Computed values

- fluorite-type PtAl2 (Fm-3m): DFT (LDA) average volume per atom 16.8 Å^3/atom [lab value: volume 17.20 Å³/atom (diffraction)]
- Si (silicon) (C2/m), biaxial ε∥ = +4.5%, (001) plane: spline MEAM (force field) average volume per atom 21.5 Å^3/atom [lab value: unstrained Si (Fd-3m): volume 20.02 Å³/atom (300 K, diffraction)]
- L12 Pd₃Pt: DFT-HSE06 average volume per atom 14.9 Å^3/atom
- NaLiSrBr4 (Cm): DFT-PBEsol average volume per atom 30.6 Å^3/atom
- MgSO₄ (magnesium sulfate) (I-4), -0.5% [001] uniaxial strain: B1WC average volume per atom 17.6 Å^3/atom [lab value: unstrained MgSO4 (Pnma): volume 11.35 Å³/atom (diffraction)]
- La2Ni3Ge (P-6m2), +0.5% biaxial strain in the (0001) plane: MACE-MPA-0 (machine-learned potential) average volume per atom 20.4 Å^3/atom
- Cd₅HgSe₂Te₄ (C2): Stillinger-Weber (force field) average volume per atom 31.8 Å^3/atom
- AlB₃N₄ (P-43m), -1.5% [111] uniaxial strain: DFT (LDA) average volume per atom 6.8 Å^3/atom
- CdMn2ZrO6 (R3): DFT-HSE06 average volume per atom 11.5 Å^3/atom
- In₄S₅Se (Cm): r2SCAN+D3(BJ)-ATM average volume per atom 23.6 Å^3/atom
- Br₂Rb (C2/m): SG4 average volume per atom 41.3 Å^3/atom
- MoW₄ (P-1): DFT-r2SCAN average volume per atom 15.9 Å^3/atom
- Nb₃Zr (Fm-3m): MACE-MPA-0 (machine-learned potential) average volume per atom 19.4 Å^3/atom
- Cd₄SeTe₅Zn₂ (Cm): Stillinger-Weber (force field) average volume per atom 30.9 Å^3/atom
- Heusler Ag₂InLi: DFT (LDA) average volume per atom 16.5 Å^3/atom [lab value: volume 17.72 Å³/atom (diffraction)]
- S₂Sb (C2/m), biaxial ε∥ = +1%, (001) plane: HSE06+D3(BJ) average volume per atom 21.9 Å^3/atom
- P₃PbSbSn₂Zn (P1), biaxial ε∥ = -0.5%, (100) plane: GAM average volume per atom 29.1 Å^3/atom
- M'-type yttrium tantalate: DFT-HSE06 average volume per atom 12.3 Å^3/atom [lab value: volume 12.22 Å³/atom (diffraction)]
- C16 NiZr₂: DFT-PBEsol average volume per atom 17.7 Å^3/atom [lab value: volume 18.47 Å³/atom (diffraction)]
- Mg2BeSTe2 (Imm2): DFT-HSE06 average volume per atom 25.9 Å^3/atom
- MgN₂Ti (R-3m): optB88-vdW average volume per atom 10.0 Å^3/atom
- LaCoAl5 (P4/mmm), at 6 GPa: MACE-MPA-0 (machine-learned potential) average volume per atom 17.4 Å^3/atom
- As₂Cr₃O₂Sr₂ (I-4m2), under an applied pressure of 12 GPa: DFT-PBEsol average volume per atom 14.3 Å^3/atom
- AlBaF₆ (Fm-3m): TPSS average volume per atom 21.4 Å^3/atom